DFT results

| Formula | Space group | Case | Functional | Remark | Result | lab value |
|---|---|---|---|---|---|---|
| W3Mo4 | #139 | - | vdW-DF-cx | doubtful | average DOS within approximately ±0.2 eV of the Fermi level 0.520 states/eV per atom | - |
| ordered AgCd0.5Hg1.5GaS4 | #1 | at a pressure of 8 GPa | DFT (PBEsol) | - | computed direct band gap 0.841 eV | - |
| wolframite-type ScTaO4 | #13 | under uniaxial strain of -1.2% in the [010] direction | DFT (PBEsol) | - | computed direct band gap 4.068 eV | - |
| PdAu3Sn6 | #156 | - | rVV10 | - | computed bandgap energy 0.0 eV | - |
| NiAgCu6 | #10 | - | mBEEF | doubtful: it includes the strain energy of another functional's geometry | heat of formation 0.1 eV atom⁻¹ | - |
| UGa3 | #123 | - | HSE06 hybrid DFT | not the ground state | computed bandgap energy 0.0 eV | UGa3 (Pm-3m): band gap 0 eV (a metal, no gap) |
| W6NiGa | Pm-3 | - | SevenNet-0 (machine-learned potential) | - | polycrystalline longitudinal sound velocity 5.313 km/s; polycrystalline shear wave velocity 2.546 km/s; elastic-constant Debye temperature T_D 343.1 K | - |
| TaMoW6 | #65 | - | DFT (PBEsol) | doubtful | average DOS within approximately ±0.2 eV of the Fermi level 0.400 states/eV per atom | - |
| CaPt2ZnSi | #129 | - | DFT (PBEsol) | - | heat of formation -0.9 eV atom⁻¹ | - |
| ordered CdSe0.2Te0.8 | #119 | - | Stillinger-Weber (force field) | - | volume 33 Å³/atom | - |
| Cs3AlF6 | #139 | - | r2SCAN meta-GGA | - | average electron effective mass 0.47 m0 | - |
| C16H11BrO | #14 | at a pressure of 1.5 GPa | r²SCAN+rVV10 | - | computed bandgap energy 1.9 eV | - |